First-principles data

Calculations on Mo3TaCo12 in R-3m with DFT-PBE (remark: doubtful: it includes the strain energy of another functional's geometry) yield an energy of formation of -0.01 eV/atom.
With DFT-PBE, we obtain for Nd2NiO4 in I4/mmm (remark: not the ground state; doubtful) a density of states within about 0.2 eV of the Fermi level of 0.512 states/eV per atom and a spin polarisation near the Fermi level of 49.26 %.
Calculations on trigonal SnBiBr in P3m1, #156 with r2SCAN+rVV10 yield an energy of formation of -0.22 eV/atom.
Calculations on cubic In2O in Pn-3m, #224 with DFT-PBE yield a volume of 22.6 Å³/atom.
With DFT-PBE, we obtain for trigonal SnSi5C3Ge3 in P3m1, #156 an energy of formation of 0.39 eV/atom.
With rev-vdW-DF2, we obtain for ilmenite CdTiO3 in R-3, #148 a mean electron mass of 2.08 m_e.
With PET-OMAD-S (machine-learned potential), we obtain for tetragonal ZrGeO4 in I-4m2, #119 a shear modulus (Hill average) of 54.78 GPa, a Young's modulus (Hill average) of 149.0 GPa, an elastic constant C11 of 299.6 GPa, an elastic constant C12 of 104.9 GPa, an elastic constant C13 of 135.1 GPa and an elastic constant C33 of 250.9 GPa.
Calculations on monoclinic ZrGe2SiTe8 in C2/m, #12 with DFT (LDA) yield a calculated band gap of 0.00 eV.
Calculations on monoclinic InGa3O6 in Cm, #8 with vdW-DF2 yield a mean electron mass of 0.16 m_e.
Calculations on hexagonal ScBN2 in P-6m2, #187 (fixed AlBN2 cell) with DFT (LDA) yield a density of states within about 0.2 eV of the Fermi level of 0.310 states/eV per atom and a mean Fermi velocity of 3.219 10⁵ m/s.
With GW (G₀W₀@PBE), we obtain for alpha-quartz SiO2 ((0001) plane strained biaxially by +2%) a calculated smallest direct gap of 9.115 eV. Experimentally, unstrained SiO2 (P42/mnm) has an optical gap of 8.75 eV (single crystal, 290 K, optical absorption threshold).
With rev-vdW-DF2, we obtain for monoclinic B3N2P in C2/m, #12 a lattice constant a of 14.47 Å, a lattice constant b of 2.713 Å, a lattice constant c of 8.091 Å, a density of 2.293 g/cm³, a mean distance to the nearest neighbour of 1.515 Å and a β of the conventional cell of 123.5 °.
Calculations on Zr2CN in R-3m (+0.75% biaxial strain in the (0001) plane) with DFT-r2SCAN yield a density of states within about 0.2 eV of the Fermi level of 0.238 states/eV per atom and a mean Fermi velocity of 8.593 10⁵ m/s.
With DFT-PBEsol, we obtain for NbVCSn in P3m1 (at 12 GPa) a net moment of 0.12 μB/atom.
With PBE+D3(BJ), we obtain for rhombohedral TiSSe in R3m, #160 (fixed MoSSe cell) a calculated band gap of 0.00 eV.
Calculations on rhombohedral MgO2 in R-3m, #166 with MACE-MPA-0 (machine-learned potential) yield an energy relative to the Pa-3 structure of 39.47 meV/atom.